{"compound": "orthorhombic Mg2 S1 Te3 Zn2", "space_group": "Pmm2", "system": "+3% uniaxial deformation along [100], cell otherwise fixed", "method": "DFT (PBEsol)", "energy difference ΔE with respect to the unstrained lattice [meV per atom]": 5.465, "uniaxial tensile stress (negative in compression) [GPa]": 2.042}
{"compound": "monoclinic Al1 Hf1 N2 Y1", "space_group": "C2/m", "method": "optB88-vdW", "remark": "doubtful: it includes the strain energy of another functional's geometry", "energy relative to the composition-weighted average of Al2HfN2 and Y2HfN2 in their R-3m forms [meV per atom]": -67.38}
{"compound": "trigonal Co2 P2 Sr1", "space_group": "P3221", "method": "r²SCAN+rVV10", "theoretical band gap E_g [eV]": 0.2}
{"compound": "CsKCa2Sb2", "space_group": "P4mm", "method": "DFT (PBEsol)", "min. optical phonon freq. at Γ (imag. as negative) [cm-1]": 45.83, "mean clamped-ion dielectric constant": 6.365, "orientationally averaged refractive index in the long-wavelength limit": 2.523}
{"compound": "CsCd4P3", "space_group": "P4/mmm", "method": "DFT (PBEsol)", "electron effective mass m* [m_e]": 0.25}
{"compound": "Ti2CP", "space_group": "P63/mmc", "method": "LAK", "ΔH_f [eV per atom]": -1.0}
{"compound": "monoclinic Hf1 P2 Si1", "space_group": "Pm", "method": "DFT (PBEsol)", "volume per atom [Å³/atom]": 16}
{"compound": "orthorhombic Al3 As2 P1", "space_group": "Imm2", "method": "DFT (PBEsol)", "remark": "without LO-TO splitting", "highest-frequency Γ mode without LO–TO splitting [cm-1]": 417}
{"compound": "Cu2ZnSnS4", "space_group": "I-42m", "system": "+2.25% uniaxial strain along [100]", "method": "r²SCANh", "theoretical band gap E_g [eV]": 1.0}
{"compound": "rhombohedral Cr1 Zn3 Zr2", "space_group": "R-3m", "method": "MACE-MPA-0 (machine-learned potential)", "bulk modulus B [GPa]": 93}
{"compound": "orthorhombic Ba2 K1 O5 Ta1", "space_group": "Immm", "method": "DFT (PBEsol)", "min. optical phonon freq. at Γ (imag. as negative) [cm-1]": 22.33, "mean clamped-ion dielectric constant": 4.165, "orientationally averaged refractive index in the long-wavelength limit": 2.041}
{"compound": "trigonal In3 Ni2", "space_group": "P-3m1", "system": "(11-20) plane strained biaxially by -1%", "method": "BLYP", "DOS within ~0.2 eV of E_F [states/eV per atom]": 0.337}
{"compound": "CrCo2Al", "space_group": "Fm-3m", "system": "+2% biaxial strain in the (001) plane, other dimensions held", "method": "r2SCAN meta-GGA", "DOS within ~0.2 eV of E_F [states/eV per atom]": 0.647, "mean Fermi speed [10⁵ m/s]": 2.042, "spin polarization ratio near the Fermi energy [%]": 83.16, "largest on-site spin moment [μB]": 1.622, "energy difference ΔE with respect to the unstrained lattice [meV per atom]": 12.78, "⟨σ_∥⟩ (tension positive) [GPa]": 8.541}
{"compound": "cubic perovskite cesium cadmium chloride", "method": "DFT-LDA", "ΔH_f [eV per atom]": -1.7, "observed": "CsCdCl3 (6-layer polytype, P63/mmc): formation enthalpy -873 kJ/mol (powder, 298.1 K, solution calorimetry)"}
{"compound": "Ti2V3CN4", "space_group": "P-6m2", "method": "DFT (PBEsol)", "DOS within ~0.2 eV of E_F [states/eV per atom]": 0.506, "spin polarization ratio near the Fermi energy [%]": 12.43, "Hill-averaged shear modulus G_H [GPa]": 164.8, "Hill-averaged Young's modulus [GPa]": 419.2, "elastic stiffness coefficient c11 [GPa]": 550.0, "elastic stiffness coefficient c12 [GPa]": 191.2}
{"compound": "monoclinic Ba3 Ge2 S8 Sr1", "space_group": "Pm", "method": "r²SCAN+D3(BJ)-ATM", "hole conductivity effective mass (directional harmonic mean) [m_e]": 0.704}